According to DFT-r2SCAN, SnGe3 [P-4m2] has a G of 42 GPa and a Young's modulus of elasticity of 103 GPa.
At the DFT-HSE06 level, zircon-type scandium(III) phosphate [I4<sub>1</sub>/amd, tetragonal] shows a total magnetic moment per atom of 0.0 Bohr magnetons per atom.
At the DFT-HSE06 level, scandium sulphate (Sc<sub>2</sub>(SO<sub>4</sub>)<sub>3</sub>) [R-3c, rhombohedral] shows a computed bandgap energy of 6.5 eV.
At the phonons at Γ and the response to a field (r²SCAN) level, IGZO (ZnInGaO<sub>4</sub>) [R3m, rhombohedral] shows a static dielectric constant used in AMSET of 10.7 and an effective polar optical phonon energy of 69 meV.
At the DFT-r2SCAN level, ScAl<sub>3</sub>N<sub>4</sub> [Amm2, orthorhombic] shows a crystallographic density D<sub>x</sub> of 3.31 g/cc, a decomposition energy ΔE<sub>d</sub> (compound minus competing phases) of 201 meV per atom and an atomisation energy per atom of 5.82 eV per atom.
According to r²SCAN+rVV10, LaHBr<sub>2</sub> [P6<sub>3</sub>/mmc, hexagonal] has a bulk modulus K of 26 GPa.
At the r²SCAN+rVV10 level, the (310) surface of Freon 13 (CClF<sub>3</sub>) [Cmc2<sub>1</sub>, orthorhombic] shows an E<sub>surf</sub> of 0.1 J/m².
At the DFT-HSE06 level, SrCaSi [Pnma] shows an a-axis lattice thermal conductivity at room temperature (BTE, HSE06) of 2.31 W m⁻¹ K⁻¹, a BTE-calculated LTC along the b axis at room temperature using HSE06 of 2.49 W m⁻¹ K⁻¹, a lattice part of the thermal conductivity parallel to c at room temperature (Boltzmann transport theory, HSE06 hybrid DFT) of 2.43 W m⁻¹ K⁻¹, a Λ<sub>50</sub> at room temperature (phonon BTE, HSE06) of 29.3 nm, a Tr(κ<sub>L</sub>)/3 of the isotope-pure crystal at room temperature from the phonon Boltzmann equation with HSE06 of 2.43 W m⁻¹ K⁻¹ and a 4ph share of heat-carrying phonon scattering at room temperature in HSE06 of 8.6 %.
According to DFT-r2SCAN, spinel cadmium thiochromite [Fd-3m, cubic] has a crystallographic density D<sub>x</sub> of 4.21 g/cc, a decomposition energy ΔE<sub>d</sub> (compound minus competing phases) of -38 meV per atom and an atomisation energy per atom of 3.85 eV per atom. Measurements on CdCr2S4 (Fd-3m) find a density of 4.259 g/cm³ (spinel, theoretical density of fully dense material).
At the DFT-r2SCAN level, the Zr<sub>2</sub>AsS(01-18) surface [R3m, rhombohedral] shows an E<sub>surf</sub> of 0.9 J/m².
At the r²SCAN, from the optical spectrum level, 1T-titanium(IV) selenide shows a Drude plasma frequency of 1.96 eV. Measurements on TiSe2 (P-3m1) find a plasma energy of 0.992 eV (single crystal, in the basal plane, 300 K, Drude-Lorentz fit to infrared reflectance).
According to DFT-r2SCAN, chalcopyrite zinc tin diphosphide [I-42d, tetragonal] has a crystallographic density D<sub>x</sub> of 4.52 g/cc, a decomposition energy ΔE<sub>d</sub> (compound minus competing phases) of -26 meV per atom and an atomisation energy per atom of 3.14 eV per atom. In experiments on it, the density is 4.53 g/cm³ (chalcopyrite, from lattice constants).
At the r²SCAN+U level, Sc2TiO5 [Cmc21] shows a κ<sub>L</sub> along a at room temperature (BTE, r2SCAN+U) of 10.19 W m⁻¹ K⁻¹, a κ<sub>lat</sub>,b (300 K, BTE, r²SCAN+U) of 8.36 W m⁻¹ K⁻¹, a r²SCAN+U Boltzmann transport lattice thermal conductivity κ<sub>lat</sub> along [001] at room temperature of 10.18 W m⁻¹ K⁻¹, a r2SCAN+U Boltzmann-transport lattice thermal conductivity κ<sub>l</sub> along the highest-κ direction at room temperature of 10.19 W m⁻¹ K⁻¹, a mean free path at which the normalized cumulative κ<sub>ph</sub> reaches 0.5 at room temperature in r²SCAN+U BTE calculations of 52.7 nm and a r2SCAN+U BTE mean phonon thermal conductivity at room temperature neglecting phonon-isotope scattering of 9.59 W m⁻¹ K⁻¹.
According to DFT-r2SCAN, TiSe<sub>5</sub> [Cmcm, orthorhombic] has a crystallographic density D<sub>x</sub> of 4.80 g/cc, a decomposition energy ΔE<sub>d</sub> (compound minus competing phases) of 5 meV per atom, an atomisation energy per atom of 3.53 eV per atom and a total DOS at the Fermi energy of 0.01 per eV per atom.
At the rev-vdW-DF2 level, Ta<sub>2</sub>Te [P4/nmm, tetragonal] shows a total magnetic moment per atom of 0.0 Bohr magnetons per atom.
At the Boltzmann equation in PET-OMat, on a structure that the potential relaxed and DFT didn't level, CdSnF<sub>6</sub> [R-3, rhombohedral] (temperature: 300) shows a ratio of coherences' conductivity κ<sub>C</sub> to total lattice thermal conductivity at room temperature (Boltzmann equation, machine-learned force field) of 15.24 %, a Γ<sub>4ph</sub>/Γ<sub>total</sub> of heat-carrying modes (300 K, BTE, ML potential) of 27.2 %, a phonon MFP at 50% of cumulative κ<sub>L</sub> at room temperature from the Boltzmann transport equation with an MLIP of 10.9 nm, an a-axis lattice thermal conductivity at room temperature (BTE, machine-learned potential) of 1.67 W m⁻¹ K⁻¹, a κ<sub>lat</sub> along the b axis at room temperature from the phonon Boltzmann equation with a machine-learned potential of 1.67 W m⁻¹ K⁻¹ and a c-axis lattice thermal conductivity at room temperature from the Boltzmann transport equation with a machine-learned potential of 2.34 W m⁻¹ K⁻¹.
At the DFT-r2SCAN level, insoluble anhydrite (anhydrous calcium sulfate) shows a total magnetic moment per atom of 0.0 Bohr magnetons per atom.
At the Boltzmann equation in r²SCAN, with Hf's mass set to 118.7 level, CaHf(BO<sub>3</sub>)<sub>2</sub> [R-3, rhombohedral] (temperature: 300, mass of: Hf, mass: 118.7) shows a Tr(κ<sub>ph</sub>)/3 at room temperature from the phonon Boltzmann equation at the r2SCAN level, with one atomic species assigned a different mass of 7.32 W m⁻¹ K⁻¹, a phonon thermal conductivity κ<sub>ph</sub> in the highest-κ direction at room temperature, from the Boltzmann equation with r2SCAN and a modified mass for one element of 8.44 W m⁻¹ K⁻¹, a lattice thermal conductivity along the least conductive direction at room temperature (BTE, r2SCAN, one element's atomic mass modified) of 5.07 W m⁻¹ K⁻¹, a r2SCAN-BTE phonon thermal conductivity anisotropy factor (highest/lowest direction) at room temperature after changing the atomic mass of one element of 1.66, a mean phonon thermal conductivity of the isotopically pure crystal at room temperature from the Boltzmann transport equation in r2SCAN, with the mass of one element altered of 7.44 W m⁻¹ K⁻¹ and a mean relative phonon linewidth at room temperature (BTE, r2SCAN, one element's mass changed) of 1.54 %.
According to r²SCAN+rVV10, TlIn<sub>5</sub>Se<sub>7</sub> [P2<sub>1</sub>/m, monoclinic] has a crystallographic density D<sub>x</sub> of 6.52 g/cc, a decomposition energy ΔE<sub>d</sub> (compound minus competing phases) of -10 meV per atom and an atomisation energy per atom of 3.31 eV per atom.
At the DFT-r2SCAN level, CaFe2O4-type strontium yttrate shows a highest directional κ<sub>L</sub> at room temperature (r2SCAN) of 7.19 W m⁻¹ K⁻¹.
According to Boltzmann equation in r²SCAN, Zn<sub>2</sub>GeS<sub>4</sub> [I-42m, tetragonal] has a relative coherence contribution to the lattice thermal conductivity at room temperature (BTE, r2SCAN) of 0.65 %, a max-to-min anisotropy ratio of the phonon thermal conductivity at room temperature from r²SCAN BTE calculations of 1.61, a lowest principal lattice thermal conductivity at room temperature from the phonon Boltzmann equation with r2SCAN force constants of 10.41 W m⁻¹ K⁻¹, a mean phonon Γ/ω at room temperature (r2SCAN BTE) of 1.36 % and an average κ<sub>L</sub> at room temperature (BTE, r2SCAN) of 12.54 W m⁻¹ K⁻¹.
At the r²SCAN+rVV10 level, BeSO<sub>4</sub>·4H<sub>2</sub>O [I-4c2, tetragonal] shows a bulk modulus K of 37 GPa.
According to r²SCAN+rVV10, Sr<sub>3</sub>Pd<sub>3</sub>Sn [Cmcm, orthorhombic] has a computed bandgap energy of 0.0 eV.
At the DFT-r2SCAN level, Zr<sub>6</sub>ZnIn<sub>5</sub> [Cmmm, orthorhombic] shows a crystallographic density D<sub>x</sub> of 7.68 g/cc, a decomposition energy ΔE<sub>d</sub> (compound minus competing phases) of 18 meV per atom, an atomisation energy per atom of 4.36 eV per atom and a total DOS at the Fermi energy of 0.66 per eV per atom.